First-principles data

Within PBE+D3(BJ), an isolated sheet of hexagonal Ga1 Se1 (P-6m2) (thickness of 3 layers) is found to have an IP of 5.31 eV. In the lab, Ga1 Se1 (P-6m2) shows an ionisation energy of 5.4 eV (ultraviolet photoemission in ultrahigh vacuum). Within GGA-PBE, the (100) surface of Sr2TiSnO6 (I4/m) (5.7 Å film) is found to have an IP of 5.38 eV. The (110) facet of chalcopyrite CdGeAs2 (I-42d) (8.4 Å thick film) was studied in r²SCAN, where its IP equals 5.22 eV. Within HSE06, the (11-20) surface of B3BiAsSb (P3m1) (7.3 Å film) is found to have an IP of 5.01 eV. The (010) facet of orthorhombic Ge1 O4 Si1 (Cmmm) (12.3 Å thick film) was studied in PBE+D3(BJ), where its IP equals 7.76 eV. An isolated sheet of monoclinic As1 Cl2 P1 Sn2 (Pm) (1-layer) was studied in rVV10 (remark: doubtful), where its IP equals 5.77 eV. Within HSE06, a (110) film of InAs (about 13 Å thick, with Sb for the outermost As) is found to have an IP of 4.86 eV. Within GGA-PBEsol, the (010) facet of monoclinic Al2 Ga1 In1 N4 (Cm) (8.1 Å thick film) is found to have an IP of 5.56 eV. The (010) facet of monoclinic Nb1 O5 Ta1 (P21/m) (5.7 Å thick film) was studied in GGA-PBEsol, where its IP equals 6.17 eV. The (100) surface of MgTe3 (P-421m) (3.9 Å film) was studied in r²SCAN, where its IP equals 5.05 eV. The (110) facet of orthorhombic O4 Si1 Sn1 (C2221) (10.5 Å thick film) was studied in revPBE+D3(BJ), where its IP equals 8.44 eV. The (001) facet of rock-salt RbCl (6.7 Å thick film) was studied in r²SCAN, where its IP equals 6.29 eV. Within PBE0@PBE, the (010) surface of demicheleite-(I) (BiSI) (Pnma) (4.2 Å film) is found to have an IP of 7.28 eV. In the lab, BiSI (Pnma) shows an ionisation energy of 6.1 eV (approximate, BiOI contamination on sample surface). Within GGA-PBEsol, an isolated sheet of monoclinic Hf1 Se6 Sn2 (C2/m) (1-layer) is found to have an IP of 5.98 eV. The (010) facet of orthorhombic Cd3 Se1 Te2 (Imm2) (13.5 Å thick film) was studied in GGA-PBEsol, where its IP equals 5.33 eV. Within GGA-PBEsol, the (10-10) surface of wurtzite MgTe (P63mc) (15.8 Å film) is found to have an IP of 5.88 eV. Within rev-vdW-DF2, an isolated sheet of r-BN (thickness of 5 layers) (remark: doubtful) is found to have an IP of 5.48 eV. Within PBE0@PBE, the (100) surface of Si3GeSn2 (I-4m2) (4.1 Å film, hydrogen-capped) is found to have an IP of 5.59 eV. The (110) surface of zinc-blende SnC (F-43m) (3.6 Å film, hydrogen-capped) was studied in HSE06@PBE, where its IP equals 5.52 eV. Within AM05, the (001) facet of Th2S3-type Ti2O3 (Pnma) (16.4 Å thick film) is found to have an IP of 3.15 eV. Within PBE0@PBE, the (110) facet of tetragonal Hf1 S2 (I-42d) (7.8 Å thick film) (remark: doubtful: the cells may differ in a second way, such as a distortion that only some of them made, so their differences needn't come from the stated change) is found to have an IP of 7.64 eV. Within PBE+D3(BJ), a sheet of HfSn3S4Se4 (Pm) (1 layer) (remark: doubtful) is found to have an IP of 5.97 eV. Within HSE06@PBE, the (001) facet of monoclinic Ge1 O4 Sn1 (P21/c) (7.7 Å thick film) is found to have an IP of 8.63 eV. Within GGA-PBE, the (110) facet of orthorhombic O5 Ta2 (Cmmm) (7.4 Å thick film) is found to have an IP of 6.68 eV. An isolated sheet of tetragonal O2 Pb1 Sn1 (P4/nmm) (thickness of 4 layers) was studied in optB86b-vdW, where its IP equals 4.92 eV. A (110) film of CsI (about 11 Å thick, with Rb for the outermost Cs) was studied in LDA, where its IP equals 5.50 eV. Within LDA, a (110) thin film of N2 O1 Si2 (film thickness ~14 Å) is found to have an IP of 6.96 eV. Within HSEsol, a (11-20) thin film of As1 Ga1 In1 N1 (ca. 7 Å thick, in the ordered crystal's own setting) (remark: doubtful: this k-mesh is coarse for a metal) is found to have an IP of 4.91 eV. The (10-10) surface of PbS (P63mc) (14.2 Å film) was studied in HSE06, where its IP equals 5.14 eV. In the lab, PbS (Fm-3m) shows an ionisation energy of 5 eV (photoemission threshold). The (010) facet of cotunnite-type CaH2 (3.5 Å thick film) was studied in RPBE, where its IP equals 5.03 eV. The (11-20) facet of rhombohedral Al1 O3 Sc1 (R3c) (5.0 Å thick film) was studied in LDA, where its IP equals 6.85 eV. An isolated sheet of rhombohedral In2 Se1 Te1 (R3m) (thickness of 2 layers) was studied in LDA (remark: doubtful), where its IP equals 5.80 eV.